Simulation summary

[r2SCAN meta-GGA] La2BC [C2/m]: E_form = -0.40 eV atom⁻¹
[GGA-PBEsol] La4Cu2Te3 [C2/m]: E_form = -1.10 eV atom⁻¹
[r2SCAN meta-GGA] LuGe [Cmcm], (010) surface plane: Ead (intact H2, r2SCAN) = -0.20 eV
[r2SCAN+rVV10] NdOBr [P4/nmm]: density = 6.52 g cm⁻³, formation energy with respect to competing phases = -156 meV per atom
[r2SCAN+rVV10] 2H β-GaSe: bulk elastic modulus = 32 GPa [experimental value: GaSe (P-6m2): bulk modulus = 35.5 GPa (synchrotron X-ray diffraction in a diamond anvil cell)]
[HSE06 hybrid DFT] PtO [P42/mmc]: calculated energy band gap = 1.03 eV [experimental value: PtO (phase not stated): band gap = 1.3 eV (anodic passive film on the metal)]
[r2SCAN meta-GGA] CaTi2O5 [Pnma]: shear modulus of elasticity = 45 GPa, modulus of elasticity = 118 GPa
[r2SCAN+rVV10] perovskite SrHfS3: atomic volume = 23.0 A^3/atom
[r2SCAN meta-GGA] Li3TaO4 [I-43m], neutral Ta vacancy, Ta-rich: defect formation energy = 14.10 eV
[r2SCAN meta-GGA] Ca2Hg5In [Pmmn], (001) surface plane: Ead (intact CO2, r2SCAN) = -0.60 eV
[HSE06 hybrid DFT] ZnSiS3 [P-1]: calculated energy band gap = 3.98 eV
[GGA-PBEsol] MgSc2O4 [Fd-3m], (210) surface plane: surface energy γ = 1.54 J m⁻²
[vdW-DF3-opt2] Bi2Se3 [P-3c1]: calculated energy band gap = 0.39 eV [experimental value: Bi2Se3 (rhombohedral, R-3m): band gap = 0.3 eV (single crystal)]
[r2SCAN meta-GGA] Na5IO6 [C2/m], (110) surface plane: surface energy γ = 0.73 J m⁻²
[r2SCAN+rVV10] Nb2PdS6 [C2/m]: atomic volume = 19.4 A^3/atom
[r2SCAN meta-GGA] Hf2GaC [P63/mmc], interstitial He: interstitial helium binding energy = -1.78 eV, partial atomic volume of a single added He atom = 5.0 Å³, M_tot(host cell + one He atom) − M_tot(host cell) = 0.00 Bohr magnetons
[r2SCAN meta-GGA] V6Au3C4 [P-31m]: bulk elastic modulus = 207 GPa
[r2SCAN meta-GGA] TaNbC2 [P63/mmc]: E_form = -0.67 eV atom⁻¹
[r2SCAN+rVV10] GdIn6GaSe20 [P1], (20-1) surface: surface energy γ = 0.16 J m⁻²
[r2SCAN+rVV10] (CO2)(PF5)2 [R-3m]: atomic volume = 13.3 A^3/atom
[r2SCAN meta-GGA] Nd2Ni2In [Cmmm]: density = 7.85 g cm⁻³, formation energy with respect to competing phases = -26 meV per atom, DOS at the Fermi level = 0.59 per eV per atom
[r2SCAN meta-GGA] KCuHfS3 [P2_1/m]: density = 4.70 g cm⁻³, formation energy with respect to competing phases = -69 meV per atom, cohesive energy of the solid = 4.80 eV atom⁻¹
[r2SCAN meta-GGA] Al3SiCN3 [Cmc2_1]: shear modulus of elasticity = 144 GPa, modulus of elasticity = 352 GPa
[r2SCAN meta-GGA] Y2WO6 [P2_12_12_1]: density = 6.50 g cm⁻³, cohesive energy of the solid = 7.00 eV atom⁻¹ [experimental value: Y2WO6 (P21/m): density = 6630 kg/m³]
[r2SCAN meta-GGA] Ta3Co2Ni4 [I4/mmm]: shear modulus of elasticity = 90 GPa, modulus of elasticity = 237 GPa
[HSE06 hybrid DFT] CsMg4Sb2O6F7 [P312]: calculated energy band gap = 4.98 eV
[r2SCAN meta-GGA] Y2ThSiON4 [Cmc21]: bulk elastic modulus = 93 GPa
[r2SCAN meta-GGA] ScHf4C5 [I4/m]: atomic volume = 12.5 A^3/atom
[r2SCAN meta-GGA] 4H-GaAs [P63mc]: atomic volume = 22.8 A^3/atom [experimental value: GaAs (F-43m): volume = 22.59 Å³/atom (diffraction)]
[r2SCAN+rVV10] K5As4 [C2]: density = 2.52 g cm⁻³, cohesive energy of the solid = 2.34 eV atom⁻¹, DOS at the Fermi level = 0.087 per eV per atom
[r2SCAN+U] Ti18Ta2O41 [C2]: E_form = -3.25 eV atom⁻¹
[r2SCAN+U] Ce3(PO4)4 [P-1], (010) surface plane, on: cation: adsorption energy for NH3 bound to a cationic metal or metalloid centre = -0.80 eV